At the DFT (LDA) level, PtNi3Ga4 in R3 (remark: doubtful: it includes the strain energy of another functional's geometry) shows a formation energy of -0.5 eV per atom.
At the PET-OMat-S (machine-learned potential) level, Zr2VCo3Si3 in Amm2 shows a formation energy of -0.7 eV per atom.
At the DFT (LDA) level, In2GaP3 in I-4m2 shows a formation energy of -0.3 eV per atom.
At the DFT-r2SCAN level, NiTaO4 in Cmmm (remark: doubtful: it includes the strain energy of another functional's geometry) shows a formation energy of -2.2 eV per atom.
According to DFT-PBEsol, gamma-TiCu in P4/nmm (remark: doubtful: it includes the strain energy of another functional's geometry) has a formation energy of -0.1 eV per atom. As measured, it has a formation enthalpy of -19.2 kJ/mol (powder, high-temperature calorimetry).
At the PET-MAD-S 1.6 (machine-learned potential) level, Zr3Mo3C2N4 in P3m1 shows a formation energy of -0.8 eV per atom.
At the PET-MAD-S 1.6 (machine-learned potential) level, Sc2InB2N5 in Immm shows a formation energy of -0.2 eV per atom.
According to DFT (LDA), Mg2Bi in I4/mmm has a formation energy of -0.1 eV per atom.
At the DFT (LDA) level, ordered Ga0.6Al0.4Sb0.4As0.6 in R3m shows a formation energy of -0.2 eV per atom.
According to DFT-PBE, Mg2FeIr5B2 in P4/mbm has a formation energy of -0.4 eV per atom.
According to revTPSS, tantalum pentoxide in Pmm2 (remark: doubtful: it includes the strain energy of another functional's geometry) has a formation energy of -2.7 eV per atom. Measurements on Ta2O5 (phase not stated) find a formation enthalpy of -2090 kJ/mol, or -3.09 eV/atom (298 K).
At the PET-MAD-S 1.6 (machine-learned potential) level, an atomically thin sheet of NbSnSe4 shows a formation energy of -0.6 eV per atom.
At the DFT-PBEsol level, Sr2PbZrO6 in P4/mmm shows a formation energy of -2.5 eV per atom.
According to SCAN, In6CrO12 in R-3 has a formation energy of -1.7 eV per atom.
At the DFT-PBEsol level, Ag4AsF in R-3m shows a formation energy of -0.2 eV per atom.
According to DFT-PBE, Pb3Sn2S4Se in Cm has a formation energy of -0.5 eV per atom.
At the DFT-r2SCAN level, KAg2BN2 in I4/mmm shows a formation energy of 0.0 eV per atom.
At the DFT-r2SCAN level, ordered Ta3Ge0.5Si0.5 in Pm-3 shows a formation energy of -0.2 eV per atom.
According to SevenNet-l3i5 (machine-learned potential), Sc2InAl2N5 in Immm has a formation energy of -1.1 eV per atom.
At the PBE+D3(BJ) level, AgAl3 in Pm-3m (remark: doubtful: it includes the strain energy of another functional's geometry) shows a formation energy of 0.1 eV per atom.
At the PET-OMAD-S (machine-learned potential) level, In2GaTe3 in P-3m1 shows a formation energy of -0.3 eV per atom.
At the AM05 level, rock-salt hafnium carbide shows a formation energy of -1.0 eV per atom. When it is measured, the formation enthalpy is -1.171 eV/atom (cubic, 298 K).
At the WC level, TiNbRu2 in P4/mmm (remark: doubtful: it includes the strain energy of another functional's geometry) shows a formation energy of -0.5 eV per atom.
At the DFT-PBEsol level, PbGe2 in P3m1 shows a formation energy of 0.2 eV per atom.